Calculated properties

We ran DFT (r2SCAN) on Al<sub>2</sub>MoRh (space group P4/mmm, #123) and found that its volume is 14.2 Å³/atom.
When Co<sub>2</sub>Si<sub>2</sub>Zr (space group Fmmm, #69) is calculated with PET-OMAD-S (machine-learned potential), the volume is 13.1 Å³/atom.
When ordered HgSe<sub>0.25</sub>Te<sub>0.75</sub> (space group P-4m2, #115) is calculated with DFT-PBEsol, the volume is 33.2 Å³/atom.
When Al<sub>2</sub>BP<sub>3</sub> (space group Imm2, #44) is calculated with PET-OMAD-S+D3(BJ) (machine-learned potential), the volume is 16.7 Å³/atom.
When MgGeO3 (space group R-3c) is calculated with PET-MAD-S 1.6 (machine-learned potential), the volume is 10.9 Å³/atom. In the lab, MgGeO3 (C2/c) shows a volume of 10.88 Å³/atom (293 K, diffraction).
We ran PBE+D4 on hexagonal cadmium sulfide (under 1 GPa pressure) and found that its volume is 24.8 Å³/atom. Experimentally, CdS (P63mc) at ambient pressure has a volume of 25.12 Å³/atom (diffraction).
We ran PET-OMAD-S (machine-learned potential) on InGa3Sb4 (space group P-43m) and found that its volume is 30.0 Å³/atom.
When cubic Laves phase HfNi<sub>2</sub> is calculated with PET-OMAD-S (machine-learned potential), the volume is 13.3 Å³/atom. In the lab, HfNi2 (Fd-3m) shows a volume of 13.72 Å³/atom (diffraction).
When NiRu (space group R-3m, #166) is calculated with DFT (LDA), the volume is 11.8 Å³/atom.
We ran MACE-MPA-0 (machine-learned potential) on Sr<sub>2</sub>YTaO<sub>6</sub> (strontium yttrium tantalate) (space group I4/m, #87) and found that its volume is 14.6 Å³/atom. In the lab, Sr2YTaO6 (P21/c) shows a volume of 14.04 Å³/atom (293 K, diffraction).
When rock-salt TiN (space group Fm-3m) is calculated with GFN1-xTB (tight binding), the volume is 9.2 Å³/atom. Experiment gives it a volume of 9.51 Å³/atom (diffraction).
We ran revPBE+D3(BJ) on zinc blende gallium antimonide (space group F-43m, #216) and found that its volume is 28.5 Å³/atom.
When B<sub>2</sub>SiTa (space group R-3m, #166) is calculated with DFT-PBEsol, the volume is 11.0 Å³/atom.
We ran DFT-PBEsol on zinc-blende AlP (space group F-43m) and found that its volume is 20.5 Å³/atom.
When InN<sub>4</sub>Sc<sub>2</sub>Y (space group Cmmm, #65) is calculated with DFT (r2SCAN), the volume is 12.6 Å³/atom.
When Cu<sub>3</sub>Ir (space group Pm-3m, #221) is calculated with PET-OMAD-S (machine-learned potential), the volume is 12.1 Å³/atom.